| formula | symmetry | theory | cell volume per atom [Å^3/atom] | expt. |
|---|---|---|---|---|
| CdZn3Se4 | I-42m | HSEsol | 24 | - |
| In2AlP3 | Cmc21 | PET-OMat-S (machine-learned potential) | 24 | - |
| ordered Cs2S0.5Se0.5 | R-3m | MACE-MPA-0 (machine-learned potential) | 48 | - |
| corundum-type Mg4Nb2O9 | - | HSE06 | 11 | volume = 10.79 Å³/atom (diffraction) |
| InP | P42/mnm | r2SCAN+D3(BJ)-ATM | 27 | InP (F-43m): volume = 25.03 Å³/atom (diffraction) |
| Na2TeI6 | R-3 | PET-OMat-S+D3(BJ) (machine-learned potential) | 37 | - |
| Nb2WSi3Ge3 | C2 | HSE06 | 15 | - |
| Hg2Zn2STe3 | Cm | r2SCAN | 29 | - |
| TaNbRu3 | Cmcm | r2SCAN | 16 | - |
| Sc3Pd2In3 | P-62m | PET-MAD-S 1.6 (machine-learned potential) | 20 | - |
| Pt3SeTe5 | P31m | PET-OMAD-S (machine-learned potential) | 24 | - |
| LaNiSi2 | R-3m | r2SCAN | 18 | - |
| HgZn3S2Se2 | Pmm2 | r2SCAN | 23 | - |
| Ni5Pt3Si4 | I-42m | HSE06 | 13 | - |
| Sc3Cu2AgSe6 | P-31m | r2SCAN | 20 | - |
| SrTl2O2 | R-3m | rVV10 | 21 | - |
| Au2In | I4/mcm | PBEsol | 20 | - |
| Zr2Au2In | P42/mnm | SOGGA11 | 21 | - |
| Ta3Rh | Pm-3n | PBEsol | 17 | - |
| RbCl2 | I4/mmm | r2SCAN | 35 | - |
| LaVN2 | P3121 | PBEsol | 15 | - |
| Ba3RuSb2O6 | P-3m1 | r2SCAN | 17 | - |
| PdAg8 | I4/mmm | PET-MAD-S 1.6 (machine-learned potential) | 17 | - |
| LiNbO3-type LiReO3 | - | r2SCAN | 10 | - |